Calculated properties

When tetragonal PtCuNi2 (P4/mmm, tetragonal) is calculated with r2SCAN+rVV10, the mean atomic volume is 11.9 Å³ per atom.
We ran r2SCAN+D3(BJ)-ATM on 8H-silicon carbide (+3% uniaxial strain along [1-100]) and found that its mean atomic volume is 10.5 Å³ per atom. Experimentally, unstrained SiC (8-layer polytype, P63mc) has a volume of 10.34 Å³/atom (diffraction).
We ran DFT (r2SCAN) on metacinnabar (mercury sulfide) and found that its mean atomic volume is 26.0 Å³ per atom. As measured, it has a volume of 25.05 Å³/atom (diffraction).
We ran PET-OMat-S (machine-learned potential) on SrTiF5 (C2/c) (at 1.5 GPa) and found that its mean atomic volume is 16.6 Å³ per atom.
When Ca2PdNiZn (Imm2) is calculated with HSE12, the mean atomic volume is 20.6 Å³ per atom.
When rhombohedral TaW4 (R-3m, rhombohedral) (+1% biaxial strain in the (11-20) plane) is calculated with EAM (force field), the mean atomic volume is 16.4 Å³ per atom.
We ran HISS on monoclinic copper dialuminide (CuAl2) (P21/m, monoclinic) and found that its mean atomic volume is 14.5 Å³ per atom. In experiments on CuAl2 (I4/mcm), the volume is 14.96 Å³/atom (diffraction).
When orthorhombic Cs2Li2HfSe4 (C222, orthorhombic) is calculated with PET-MAD-S 1.6 (machine-learned potential), the mean atomic volume is 31.7 Å³ per atom.
When half-Heusler TiPtGe (F-43m, cubic) (-0.75% uniaxial strain along [110]) is calculated with PET-OMAD-S (machine-learned potential), the mean atomic volume is 17.2 Å³ per atom.
We ran r2SCAN+SOC on monoclinic AuAsTe4 (C2/m, monoclinic) (at 6 GPa) and found that its mean atomic volume is 25.0 Å³ per atom.
We ran Stillinger-Weber (force field) on monoclinic Cd4SSe3 (Pm, monoclinic) (-1.6% biaxial strain in the (001) plane) and found that its mean atomic volume is 26.4 Å³ per atom.
We ran optPBE-vdW on tetragonal FrCdICl2 (P4/mmm, tetragonal) and found that its mean atomic volume is 35.1 Å³ per atom.
When rhombohedral TlAsTe2 (R3m, rhombohedral) is calculated with DFT (LDA), the mean atomic volume is 29.2 Å³ per atom.
We ran DFT (PBEsol) on orthorhombic barium indate and found that its mean atomic volume is 16.8 Å³ per atom. When it is measured, the volume is 16.97 Å³/atom (diffraction).
When monoclinic Ca2N2Se (C2/c, monoclinic) is calculated with HISS (remark: doubtful: it relaxed to a cell whose proportions differ from the given one's by over 8%), the mean atomic volume is 19.4 Å³ per atom.
We ran MACE-MPA-0 (machine-learned potential) on Ta2CoAl3 (R-3m) (at 5 GPa) and found that its mean atomic volume is 14.4 Å³ per atom.
When triclinic CaGa2S3Se (P1, triclinic) is calculated with DFT (LDA), the mean atomic volume is 22.1 Å³ per atom.
We ran AM05+U on rhombohedral lanthanum ferrite and found that its mean atomic volume is 11.9 Å³ per atom. Experiment gives LaFeO3 (Pnma) a volume of 12.14 Å³/atom (275 K, diffraction).
When monoclinic Sc2InGaN4 (P2/m, monoclinic) is calculated with DFT (r2SCAN), the mean atomic volume is 11.3 Å³ per atom.
We ran HISS on tetragonal Pd2Cu2InSn (I4mm, tetragonal) and found that its mean atomic volume is 16.7 Å³ per atom.
We ran DFT (PBEsol) on cubic SrNbO3 and found that its mean atomic volume is 13.0 Å³ per atom. As measured, SrNbO3 (Pnma) has a volume of 13.07 Å³/atom (diffraction).
We ran DFT (r2SCAN) on MgCdSTe (P3m1) and found that its mean atomic volume is 29.1 Å³ per atom.
When cubic Ru3NbN4 (Pm-3m, cubic) is calculated with GAM (remark: doubtful), the mean atomic volume is 10.4 Å³ per atom.
When SnFBr (C2/m) (at 4 GPa) is calculated with r2SCAN+rVV10, the mean atomic volume is 19.7 Å³ per atom.
When rhombohedral Zr2VW (R-3m, rhombohedral) is calculated with DFT (r2SCAN), the mean atomic volume is 18.9 Å³ per atom.
We ran PBEsol+U on hexagonal calcium zinc oxysulfide (CaZnOS) (P63mc, hexagonal) and found that its mean atomic volume is 16.7 Å³ per atom.
When WRuIrRh (F222) is calculated with DFT (r2SCAN), the mean atomic volume is 14.2 Å³ per atom.
We ran DFT (PBEsol) on rhombohedral PdSnS2 (R-3m, rhombohedral) and found that its mean atomic volume is 18.2 Å³ per atom.
When trigonal Zr2TiS2Se4 (P3m1, trigonal) is calculated with r2SCAN+rVV10, the mean atomic volume is 23.5 Å³ per atom.
We ran BEEF-vdW on NbO (Pm-3m) and found that its mean atomic volume is 12.7 Å³ per atom. When NbO (Pm-3m) is measured, the volume is 12.44 Å³/atom (diffraction).
When wolframite-type NiMoO4 (P2/c) is calculated with MACE-MPA-0 (machine-learned potential) (remark: not the ground state), the mean atomic volume is 11.1 Å³ per atom.
When monoclinic AuPS2 (Cm, monoclinic) is calculated with PBEsol+D3(BJ), the mean atomic volume is 19.9 Å³ per atom.